{"formula": "La28FePd11", "sg": "Cm", "xc": "r²SCAN", "max. atomic moment [Bohr magnetons]": 2.39, "saturation magnetic polarisation Js [T]": 0.00, "absolute DOS spin polarization at EF [%]": 0.00, "E(lowest non-FM order) − E(FM) [meV per magnetic atom]": -35}
{"formula": "V6PtGa", "sg": "Pm-3", "xc": "r²SCAN+rVV10", "remark": "the magnetic order is undecided", "max. atomic moment [Bohr magnetons]": 0.50, "saturation magnetic polarisation Js [T]": 0.00, "absolute DOS spin polarization at EF [%]": 0.00, "E(lowest non-FM order) − E(FM) [meV per magnetic atom]": -2}
{"formula": "LiMo2O4", "sg": "Imma", "xc": "r²SCAN+U+rVV10", "max. atomic moment [Bohr magnetons]": 1.66, "saturation magnetic polarisation Js [T]": 0.00, "E(lowest non-FM order) − E(FM) [meV per magnetic atom]": -116}
{"formula": "Mn5Co3", "sg": "Cmmm", "xc": "r²SCAN", "max. atomic moment [Bohr magnetons]": 3.42, "saturation magnetic polarisation Js [T]": 1.66, "absolute DOS spin polarization at EF [%]": 88}
{"formula": "Y8V7MoO32", "sg": "I-4", "xc": "B3LYP", "remark": "the magnetic order is undecided", "max. atomic moment [Bohr magnetons]": 0.44, "saturation magnetic polarisation Js [T]": 0.02}
{"formula": "Fe3HfO8", "sg": "Immm", "xc": "r²SCAN", "max. atomic moment [Bohr magnetons]": 3.20, "saturation magnetic polarisation Js [T]": 0.00, "E(lowest non-FM order) − E(FM) [meV per magnetic atom]": -102}
{"formula": "Ca3FeScSi3O12", "sg": "Ia-3", "xc": "r²SCAN+U", "max. atomic moment [Bohr magnetons]": 4.08, "saturation magnetic polarisation Js [T]": 0.00, "E(lowest non-FM order) − E(FM) [meV per magnetic atom]": -4}
{"formula": "Gd2AgAl3", "sg": "Pmm2", "xc": "r²SCAN", "remark": "the magnetic order is undecided", "max. atomic moment [Bohr magnetons]": 7.25, "saturation magnetic polarisation Js [T]": 1.34, "absolute DOS spin polarization at EF [%]": 6, "E(lowest non-FM order) − E(FM) [meV per magnetic atom]": 9}
{"formula": "PuMnGe", "sg": "Pmn2_1", "xc": "r²SCAN", "max. atomic moment [Bohr magnetons]": 5.04, "saturation magnetic polarisation Js [T]": 0.00, "absolute DOS spin polarization at EF [%]": 0.00, "E(lowest non-FM order) − E(FM) [meV per magnetic atom]": -242}
{"formula": "Hg3Cd8RuSe12", "sg": "P1", "xc": "r²SCAN+rVV10", "max. atomic moment [Bohr magnetons]": 2.51, "saturation magnetic polarisation Js [T]": 0.00, "E(lowest non-FM order) − E(FM) [meV per magnetic atom]": -17}
{"formula": "Y2Co3Si5", "sg": "C2/c", "xc": "r²SCAN", "remark": "the magnetic order is undecided", "max. atomic moment [Bohr magnetons]": 0.62, "saturation magnetic polarisation Js [T]": 0.06, "absolute DOS spin polarization at EF [%]": 3, "E(lowest non-FM order) − E(FM) [meV per magnetic atom]": -4}
{"formula": "Mn11Sb8", "sg": "Pmn21", "xc": "r²SCAN", "remark": "the magnetic order is undecided", "max. atomic moment [Bohr magnetons]": 4.23, "saturation magnetic polarisation Js [T]": 0.38, "absolute DOS spin polarization at EF [%]": 7, "E(lowest non-FM order) − E(FM) [meV per magnetic atom]": -18}
{"formula": "CeThN2", "sg": "R-3m", "xc": "r²SCAN+rVV10", "max. atomic moment [Bohr magnetons]": 0.63, "saturation magnetic polarisation Js [T]": 0.00, "absolute DOS spin polarization at EF [%]": 0.00}
{"formula": "Y5In2O", "sg": "Pnma", "xc": "r²SCAN", "remark": "the magnetic order is undecided", "max. atomic moment [Bohr magnetons]": 0.10, "saturation magnetic polarisation Js [T]": 0.06, "absolute DOS spin polarization at EF [%]": 0.00}
{"formula": "Mg8V5O16", "sg": "P1", "xc": "r²SCAN", "max. atomic moment [Bohr magnetons]": 1.46, "saturation magnetic polarisation Js [T]": 0.04, "E(lowest non-FM order) − E(FM) [meV per magnetic atom]": -16}
{"formula": "Ag6SnF12", "sg": "R-3", "xc": "r²SCAN+rVV10", "remark": "the magnetic order is undecided", "max. atomic moment [Bohr magnetons]": 0.22, "saturation magnetic polarisation Js [T]": 0.08, "absolute DOS spin polarization at EF [%]": 100, "E(lowest non-FM order) − E(FM) [meV per magnetic atom]": 4}
{"formula": "Ti7In3", "sg": "C2/m", "xc": "r²SCAN", "max. atomic moment [Bohr magnetons]": 0.97, "saturation magnetic polarisation Js [T]": 0.00, "absolute DOS spin polarization at EF [%]": 0.00, "E(lowest non-FM order) − E(FM) [meV per magnetic atom]": -23}
{"formula": "LiCu2O2", "sg": "Pnma", "xc": "r²SCAN", "max. atomic moment [Bohr magnetons]": 0.61, "saturation magnetic polarisation Js [T]": 0.00, "E(lowest non-FM order) − E(FM) [meV per magnetic atom]": -6, "measured": "ordered moment = 0.85 μB (orthorhombic, for Cu, NMR and neutron diffraction)"}
{"formula": "MnGe2Se4", "sg": "Cm", "xc": "r²SCAN+rVV10", "max. atomic moment [Bohr magnetons]": 3.64, "saturation magnetic polarisation Js [T]": 0.00, "absolute DOS spin polarization at EF [%]": 0.00, "E(lowest non-FM order) − E(FM) [meV per magnetic atom]": -4}
{"formula": "Ta2Re3Mn", "sg": "P6_3/mmc", "xc": "r²SCAN", "max. atomic moment [Bohr magnetons]": 2.75, "saturation magnetic polarisation Js [T]": 0.00, "absolute DOS spin polarization at EF [%]": 0.00, "E(lowest non-FM order) − E(FM) [meV per magnetic atom]": -43}
{"formula": "Y2CoC", "sg": "Immm", "xc": "r²SCAN+rVV10", "max. atomic moment [Bohr magnetons]": 1.10, "saturation magnetic polarisation Js [T]": 0.00, "absolute DOS spin polarization at EF [%]": 0.00, "E(lowest non-FM order) − E(FM) [meV per magnetic atom]": -45}
{"formula": "Ca8Mo15O32Se", "sg": "P1", "xc": "r²SCAN+U", "max. atomic moment [Bohr magnetons]": 1.76, "saturation magnetic polarisation Js [T]": 0.03}
{"formula": "Gd3ZrO", "sg": "Pm-3m", "xc": "r²SCAN", "max. atomic moment [Bohr magnetons]": 7.06, "saturation magnetic polarisation Js [T]": 0.00, "absolute DOS spin polarization at EF [%]": 0.00, "E(lowest non-FM order) − E(FM) [meV per magnetic atom]": -29}
{"formula": "Pb31VSe32", "sg": "I4/mmm", "xc": "r²SCAN+rVV10", "remark": "the magnetic order is undecided", "max. atomic moment [Bohr magnetons]": 2.63, "saturation magnetic polarisation Js [T]": 0.02, "E(lowest non-FM order) − E(FM) [meV per magnetic atom]": 0.0}